Simulation summary

Task: estimate the hybrid DFT (HSE06) result for NbCs₃S₄ (Pnma, no. 62).
Answer: calculated VBM–CBM gap 3.59 eV

Q: What does hybrid DFT (HSE06) give for Al4Cr10O21 (R3)?
A: The calculated VBM–CBM gap is 4.75 eV.

Task: estimate the DFT (r2SCAN) result for PbSbF₇ (P-1, no. 2).
Answer: calculated VBM–CBM gap 4.55 eV

Q: What does hybrid DFT (HSE06) give for Tc₃Mo₃RbCsSb₃Se₃ (P2₁/m, no. 11)?
A: The calculated VBM–CBM gap is 0.63 eV.

Q: What does r²SCAN+rVV10 give for Cd₂SiS₄ (Pnma, no. 62)?
A: The calculated VBM–CBM gap is 2.22 eV.

Q: What does DFT (r2SCAN) give for Ga3AlO6 (P21/m)?
A: The calculated VBM–CBM gap is 3.52 eV.
Experimentally, Al0.5Ga1.5O3 (alloy, monoclinic beta, C2/m) has a band gap of 5.15 eV (film, XPS energy loss onset).

Q: What does r²SCAN+U+rVV10 give for In₂Cu₂O₅ (Pna2₁, no. 33)?
A: The calculated VBM–CBM gap is 1.48 eV.

Task: estimate the DFT-PBEsol result for AlReO5 (P-43m).
Answer: calculated VBM–CBM gap 0.57 eV

Task: estimate the hybrid DFT (HSE06) result for NaSi₂As₃O₁₂ (R-3, no. 148).
Answer: calculated VBM–CBM gap 5.67 eV

Q: What does hybrid DFT (HSE06) give for AlCuLi₂SiS₅ (P1, no. 1)?
A: The calculated VBM–CBM gap is 2.22 eV.

Q: What does DFT (r2SCAN) give for BaTaReO₁₁P₂ (R3, no. 146)?
A: The calculated VBM–CBM gap is 0.00 eV.

Task: estimate the DFT (r2SCAN) result for AlCo₆Si (P4/mmm, no. 123).
Answer: calculated VBM–CBM gap 0.00 eV

Q: What does HSE06+D3 give for PbThO4 (P21)?
A: The calculated VBM–CBM gap is 2.54 eV.

Task: estimate the hybrid DFT (HSE06) result for PtAlF7 (P21/c).
Answer: calculated VBM–CBM gap 2.95 eV

Q: What does r²SCANh give for WSi2N4 (P63/mmc)?
A: The calculated VBM–CBM gap is 2.59 eV.

Task: estimate the HSEsol result for Zn₂₉SiTe₂₄S₆ (P1, no. 1).
Answer: calculated VBM–CBM gap 1.22 eV

Q: What does HSE06+D3 give for chalcopyrite-ordered GaSb₀.₅As₀.₅?
A: The calculated VBM–CBM gap is 1.28 eV.
Experiment gives GaSb0.5As0.5 (alloy, F-43m) a band gap of 0.81 eV.

Task: estimate the DFT (r2SCAN) result for Ir₈Re₉Hf₁₅ (F-43m, no. 216).
Answer: calculated VBM–CBM gap 0.00 eV

Q: What does DFT (r2SCAN) give for Al₃K₉H₄F₁₄ (P2₁/c, no. 14)?
A: The calculated VBM–CBM gap is 4.44 eV.

Q: What does DD-RSH-CAM with spin-orbit coupling give for ZnHfN2 (P3m1)?
A: The calculated VBM–CBM gap is 3.57 eV.

Q: What does DFT (r2SCAN) give for Ca3Ni2GeSi3O15 (P-1)?
A: The calculated VBM–CBM gap is 0.67 eV.

Task: estimate the hybrid DFT (HSE06) result for La₃GeTe₂ (P-3m1, no. 164).
Answer: calculated VBM–CBM gap 0.00 eV

Q: What does hybrid DFT (HSE06) give for Ba4Ga6As12Te (I-43m)?
A: The calculated VBM–CBM gap is 0.58 eV.

Task: estimate the hybrid DFT (HSE06) result for Ca9Y2O12 (C2/m).
Answer: calculated VBM–CBM gap 4.71 eV